{"compound": "Ba2SrTi3O9", "space_group": "P4mm", "system": "-2.4% biaxial strain in the (001) plane", "method": "revPBE", "hole conductivity effective mass (directional harmonic mean) [m_e]": 1.553, "elastic strain energy [meV atom⁻¹]": 9.886, "direction-averaged in-plane stress σip (positive for tension) [GPa]": -4.315}
{"compound": "hexagonal Ti3Nb2Al3", "space_group": "P63/mcm", "system": "under biaxial strain of -1.5% in the (10-10) plane", "method": "PBEsol", "calculated bandgap energy [eV]": 0.00}
{"compound": "rhombohedral Y3AlO6", "space_group": "R3", "method": "PBEsol", "formation energy [eV/atom]": -3.45}
{"compound": "trigonal MgZnSSe", "space_group": "P3m1", "method": "PBEsol", "mass density [g cm⁻³]": 3.708, "⟨dNN⟩ [Å]": 2.409, "unit-cell edge length a [Å]": 3.984, "cell length c [Å]": 13.08, "avg. NN distance at the Mg site (4 neighbors) [Å]": 2.481}
{"compound": "monoclinic ordered Hf0.25Zr0.75O2", "space_group": "P2", "method": "PBE", "static εr": 27.5}
{"compound": "tetragonal LaYSc2O6", "space_group": "P4/mmm", "method": "PBE", "hole conductivity effective mass (directional harmonic mean) [m_e]": 0.714}
{"compound": "orthorhombic Na2MgSe2", "space_group": "Ibam", "system": "under uniaxial strain of +2.4% in the [001] direction, other dimensions fixed", "method": "LDA", "CBM effective mass [m_e]": 0.20}
{"compound": "rhombohedral CuAlSSe", "space_group": "R3m", "method": "LDA", "bulk modulus B0 [GPa]": 78}
{"compound": "tin disulfide (SnS2)", "system": "ultrathin sheet", "method": "PBE", "in-plane ⟨Y2D⟩ [N/m]": 65.19}
{"compound": "Pb3GaPO7", "space_group": "P63mc", "method": "MACE-MPA-0 (machine-learned potential)", "formation energy [eV/atom]": -1.73}
{"compound": "hexagonal LiGaGe", "space_group": "P63mc", "system": "under biaxial strain of -2% in the (0001) plane", "method": "PBEsol", "elastic strain energy [meV atom⁻¹]": 7.232, "direction-averaged in-plane stress σip (positive for tension) [GPa]": -3.492}
{"compound": "BiCoS3", "space_group": "P4mm", "system": "+2% uniaxial strain along [001], other dimensions held", "method": "r2SCAN", "density of states N(E) averaged over approximately EF ± 0.2 eV [states/eV per atom]": 0.741}
{"compound": "tetragonal Ti2HgO2", "space_group": "P4mm", "method": "PBE", "density of states N(E) averaged over approximately EF ± 0.2 eV [states/eV per atom]": 0.825}
{"compound": "MgAgCu", "space_group": "Imma", "system": "-2% uniaxial strain along [010]", "method": "PBEsol", "unit-cell edge length a [Å]": 4.987, "cell length b [Å]": 5.348, "cell length c [Å]": 7.303, "mass density [g cm⁻³]": 6.675, "⟨dNN⟩ [Å]": 2.680, "distance from silver to the closest atom in its first coordination shell [Å]": 2.584}
{"compound": "tetragonal cesium hexachlorostannate (Cs2SnCl6)", "space_group": "I4/mmm", "method": "LDA", "calculated bandgap energy [eV]": 2.43, "experiment": "Cs2SnCl6 (Fm-3m): optical gap 4.39 eV (powder, UV-vis absorption edge)"}
{"compound": "cubic Hf3GeO8", "space_group": "P-43m", "system": "under biaxial strain of +2% in the (111) plane", "method": "PBE", "remark": "doubtful", "hole conductivity effective mass (directional harmonic mean) [m_e]": 1.931, "elastic strain energy [meV atom⁻¹]": 7.644}
{"compound": "I-gold(I) bromide", "method": "r2SCAN+D3(BJ)", "CBM effective mass [m_e]": 0.20}
{"compound": "tetragonal ScAlSb2", "space_group": "P4/mmm", "method": "LDA", "density of states N(E) averaged over approximately EF ± 0.2 eV [states/eV per atom]": 0.395, "mean magnitude of the group velocity on the Fermi surface [10⁵ m/s]": 5.668}
{"compound": "cubic potassium niobate (KNbO3)", "space_group": "Pm-3m", "system": "under biaxial strain of +1% in the (001) plane", "method": "MACE-MPA-0 (machine-learned potential)", "lowest optical phonon frequency at Γ (imaginary shown as negative) [cm-1]": -264.4}
{"compound": "cubic lithium chloride (LiCl)", "space_group": "Pm-3m", "method": "WC", "remark": "doubtful: it includes the strain energy of another functional's geometry", "energy difference ΔE vs. the rock salt (B1) structure [meV atom⁻¹]": 264.3}
{"compound": "half-Heusler DyPtBi", "method": "LDA (VWN)", "total magnetic moment per atom [μB/atom]": 1.61}
{"compound": "tetragonal ordered In0.5Ga0.5N", "space_group": "P-4m2", "system": "uniaxially strained by +3% along [001]", "method": "PBEsol", "unit-cell edge length a [Å]": 3.300, "cell length c [Å]": 4.927, "mass density [g cm⁻³]": 6.578, "⟨dNN⟩ [Å]": 2.019, "distance from gallium to the closest atom in its first coordination shell [Å]": 1.976, "distance from Ga to its farthest first-shell neighbor [Å]": 1.976}
{"compound": "hexagonal WPI", "space_group": "P-6m2", "method": "PBE", "density of states N(E) averaged over approximately EF ± 0.2 eV [states/eV per atom]": 0.524}
{"compound": "cubic platinum silicide (PtSi)", "space_group": "F-43m", "system": "under 12 GPa", "method": "PBE", "V/N [Å³/atom]": 18.5, "experiment": "PtSi (Pnma) at ambient pressure: volume 14.79 Å³/atom (diffraction)"}